DFT results

Crystal; Space group; Case; Method; Remark; Result; experimental value
CsRbCaCl4 (100) surface; I4mm; 5.3 Å thick film; DFT-PBEsol; -; calculated smallest direct gap 5.091 eV; -
Al5P4Sb (010) surface; Cm; 5.9 Å thick film; DFT-HSE06; -; calculated smallest direct gap 1.013 eV; -
Cd3Zn2S2Te3; Imm2; (100) surface, 8.6 Å film; DFT (LDA); -; calculated smallest direct gap 1.057 eV; -
H4Al2Si2O9; P1; -; HSE06+D3; -; calculated smallest direct gap 7.169 eV; -
LaCoN3; P-1; -; DFT-HSE06; -; calculated smallest direct gap 1.677 eV; -
CsClF (110) surface; I4/mmm; 6.0 Å thick film; vdW-DF2; -; calculated smallest direct gap 3.367 eV; -
SnSe5; C2/m; sheet, 4 layers; TASK; -; calculated smallest direct gap 1.409 eV; -
full-Heusler Ba2AuSb; -; -; HISS; -; calculated smallest direct gap 1.458 eV; -
La2NBi; P4/nmm; (100) surface, 7.2 Å film; BEEF-vdW; doubtful: the gap is so narrow that the bands may be crossed or inverted; calculated smallest direct gap 0.033 eV; -
AlSiTe; R-3m; 2D sheet, 2 ML; DFT-HSE06; -; calculated smallest direct gap 2.220 eV; -
BaSbSe2F; P21/c; -; EV93; -; calculated smallest direct gap 1.516 eV; -
Cu2SnCl6; R-3; 2D sheet, 2 ML; HSE06+D3; -; calculated smallest direct gap 2.388 eV; -
IrAsTe (001) surface; P213; 15.4 Å thick film; DFT-HSE06; -; calculated smallest direct gap 0.978 eV; -
Fr2RbSb (0001) surface; P63/mmc; 12.0 Å thick film; DFT-HSE06; -; calculated smallest direct gap 0.670 eV; -
HPN2; P212121; (100) surface, 9.3 Å film; HISS; -; calculated smallest direct gap 4.008 eV; -
InAl3PAs3 (11-20) surface; P3m1; 4.0 Å thick film; DFT-r2SCAN; -; calculated smallest direct gap 2.430 eV; -
Cd2HgTe3; Cmc21; (010) surface, 11.9 Å film; HSE12s; -; calculated smallest direct gap 1.691 eV; -
BaV2O6 (barium metavanadate); C2/m; (010) surface, 3.7 Å thick film; DFT-PBEsol; -; calculated smallest direct gap 2.663 eV; -
AuInTe2; Pccm; 2D sheet, 2 ML; HSE06+D3; -; calculated smallest direct gap 2.310 eV; -
GaAl2N3 (100) surface; I-4m2; 9.4 Å thick film; DFT-HSE06; -; calculated smallest direct gap 3.696 eV; GaAl2N3 (alloy, P63mc): band gap = 4.87 eV (film, optical transmittance and reflectance)
HgZn3S3Se; R3m; -; DFT-HSE06; -; calculated smallest direct gap 1.752 eV; -
AgInSe2 (silver indium selenide); -; (11-20) surface slab, thickness: approx. 9 Å, indexing: ordered cell, substitution: S for outermost Se; BEEF-vdW; -; calculated smallest direct gap 0.694 eV; -
tetragonal TlS; I4/mcm; (100) surface, 3.8 Å film; DFT (LDA); -; calculated smallest direct gap 1.202 eV; "TlS (TlS II, α-NaFeO2 type, R-3m): optical gap = 1.0 eV (298 K, metastable high-pressure phase, measured at ambient pressure; approximate, ±0.1 eV, optical absorption)"
ZrSnPtS6; Cm; 2D sheet, 1-layer-thick film; DFT-HSE06; -; "calculated smallest direct gap 2.387 eV; hole mass (harmonic mean over directions) 0.465 m_e"; -
Ba2InO3Cl (100) surface; P4/nmm; 10.5 Å thick film; DFT-HSE06; -; calculated smallest direct gap 3.266 eV; -
Hf2TiO6 (001) surface; P42/mnm; 9.4 Å thick film; HLE17; -; calculated smallest direct gap 2.888 eV; -
CdS (cadmium sulfide); R3m; (11-20) surface, 6.2 Å thick film; DFT-PBEsol; -; calculated smallest direct gap 1.897 eV; bulk CdS (P63mc): band gap = 2.42 eV
UPb2TeO8; P21/c; (001) surface, 4.0 Å film; DFT-PBEsol; -; calculated smallest direct gap 1.918 eV; -
SrAs (100) surface; Immm; 11.4 Å thick film; DFT-HSE06; -; calculated smallest direct gap 0.835 eV; -
KNaCd2Sb2 (11-20) surface; P-3m1; 9.6 Å thick film; DFT (LDA); -; calculated smallest direct gap 0.515 eV; -
CuAlSSe; Cc; (010) surface, 15.3 Å film; DFT-HSE06; -; calculated smallest direct gap 2.868 eV; -
MgZn4S4Se; Imm2; -; DFT-HSE06; -; calculated smallest direct gap 3.083 eV; -